compound & space group & method & V/N [A^3/atom] & expt. \\
\hline
CuSi$_{2}$P$_{3}$ & Cm, #8 & SevenNet-l3i5 (machine-learned potential) & 18 & - \\
Ag$_{2}$AuVS$_{4}$ & I$\bar{4}$2m, #121 & MACE-MPA-0 (machine-learned potential) & 23 & - \\
Sn$_{2}$AsTe & R3m, #160 & PET-MAD-S 1.6 (machine-learned potential) & 29 & - \\
zincblende CdSe & - & DFT (LDA) & 28 & CdSe (P63mc): volume = 28.05 Å³/atom (diffraction) \\
Ag$_{3}$TaSSe$_{3}$ & R3m, #160 & BEEF-vdW & 31 & - \\
Ta$_{4}$Nb$_{2}$MoWCo$_{4}$ & Amm2, #38 & r2SCAN+rVV10 & 15 & - \\
ZrPtSe$_{3}$Te & Cm, #8 & rev-vdW-DF2 & 25 & - \\
Cu2Sb-type MnAlGe & P4/nmm & PET-OMat-S (machine-learned potential) & 15 & volume = 15.15 Å³/atom (diffraction) \\
Sr$_{2}$AgAl & P2$_{1}$/m, #11 & DFT (r2SCAN) & 33 & - \\
In2TeS & Ima2 & hybrid DFT (HSE06) & 30 & - \\
MgIrZn$_{2}$ & Fmmm, #69 & TM & 14 & - \\
ZrIBr & Cm, #8 & r2SCAN+D3(BJ) & 30 & - \\